Computed values

According to PBEsol, monoclinic NiCu2Ag intermetallic (P2/m) has a cell volume per atom of 12.5 Å³/atom.
According to HISS, SrZnInGa2 (Imm2) has a cell volume per atom of 22.3 Å³/atom.
According to r2SCAN+SOC, L12 SnPt3 (-2% biaxial strain in the (001) plane) has a cell volume per atom of 16.0 Å³/atom. Experimentally, unstrained SnPt3 (Pm-3m) has a volume of 16.00 Å³/atom (diffraction).
According to TM, ZnSc2SnN4 (I-4) has a cell volume per atom of 14.0 Å³/atom.
At the PET-OMat-S (machine-learned potential) level, AlB7P8 (P3m1) shows a cell volume per atom of 12.8 Å³/atom.
At the GFN1-xTB (tight binding) level, BC8 silicon shows a cell volume per atom of 20.2 Å³/atom. In the lab, it shows a volume of 18.26 Å³/atom (diffraction).
At the MACE-MPA-0 (machine-learned potential) level, tetragonal ordered KGa0.5Al0.5O2 (I-4) shows a cell volume per atom of 15.5 Å³/atom.
According to SOGGA, monoclinic Sb3AlNAs3 (Cm) has a cell volume per atom of 23.3 Å³/atom.
According to PET-OMat-S (machine-learned potential), cubic Ti2VW intermetallic (Fm-3m) has a cell volume per atom of 15.8 Å³/atom.
At the HSE06 level, orthorhombic Hf4N (hafnium nitride) (Cmmm) shows a cell volume per atom of 18.7 Å³/atom.
According to r2SCAN+SOC, rhombohedral AlIn4N2P3 (R3m) has a cell volume per atom of 20.3 Å³/atom.
According to rigid-ion Morse (force field), MgZnO2 (P3m1) (-2% biaxial strain in the (0001) plane) has a cell volume per atom of 11.7 Å³/atom.
At the MACE-MPA-0 (machine-learned potential) level, Cs3OI (Pm-3m) shows a cell volume per atom of 42.3 Å³/atom.
At the optB88-vdW level, trigonal Sn2ZrS4Se2 (P3m1) (-3% uniaxial strain along [11-20]) shows a cell volume per atom of 24.2 Å³/atom.
According to PET-OMat-S (machine-learned potential), orthorhombic V2MoCr intermetallic (Immm) has a cell volume per atom of 13.4 Å³/atom.
According to HSE06, tetragonal NiGe2 (nickel digermanide) (I4/mcm) has a cell volume per atom of 14.2 Å³/atom.
At the HSE06 level, tetragonal ordered MgMnSi0.75Ge0.25 (I4mm) (+1.5% uniaxial strain along [110]) (remark: not the ground state; doubtful) shows a cell volume per atom of 18.3 Å³/atom.
At the LDA level, RuIr3Ga4 (Im-3m) shows a cell volume per atom of 13.4 Å³/atom.
According to TM, cubic MgIr2In intermetallic (Fm-3m) has a cell volume per atom of 15.6 Å³/atom.
At the HSE03 level, hexagonal SrCuSn intermetallic (P63/mmc) shows a cell volume per atom of 27.7 Å³/atom.
According to PET-OMAD-S (machine-learned potential), Hg4SSe3 (P-43m) has a cell volume per atom of 27.9 Å³/atom.
At the r2SCAN+D4 level, monoclinic CaO2 (calcium peroxide) (C2/c) shows a cell volume per atom of 12.2 Å³/atom.
According to r²SCAN, tetragonal NaBiS2 (sodium bismuth sulfide) (I41/amd) has a cell volume per atom of 24.1 Å³/atom.
According to optB88-vdW, YCu2Al (R-3m) has a cell volume per atom of 17.5 Å³/atom.
At the r²SCAN level, monoclinic ScVO4 (scandium vanadate) (P2/c) shows a cell volume per atom of 10.3 Å³/atom. When ScVO4 (I41/amd) is measured, the volume is 11.79 Å³/atom (296 K, diffraction).
At the r2SCAN+D3(BJ)-ATM level, trigonal ScInWO6 (scandium indium tungsten oxide) (P-31c) shows a cell volume per atom of 11.9 Å³/atom.
According to HISS+SOC, tetragonal ZnCu2GeTe4 (I-4) (+1% uniaxial strain along [100]) has a cell volume per atom of 27.3 Å³/atom.
At the LDA level, SrZn2GeP (I4mm) shows a cell volume per atom of 19.5 Å³/atom.
According to PET-MAD-S 1.6 (machine-learned potential), hexagonal MoO3 (molybdenum trioxide) (P63) has a cell volume per atom of 12.2 Å³/atom. In experiments on MoO3 (Pnma), the volume is 12.69 Å³/atom (diffraction).
According to PBEsol, delta′-niobium nitride (P63/mmc) (-1.6% uniaxial strain along [0001]) has a cell volume per atom of 10.3 Å³/atom. Measurements on unstrained NbN (P63/mmc) find a volume of 10.55 Å³/atom (diffraction).
According to TM, hexagonal HfTe (hafnium telluride) (P-6m2) (at 8 GPa) has a cell volume per atom of 21.2 Å³/atom.
According to LDA, cubic HfTaF6 (hafnium tantalum fluoride) (Fm-3m) (remark: doubtful: a missing or small moment may come from starting with too little spin, or none) has a cell volume per atom of 16.8 Å³/atom.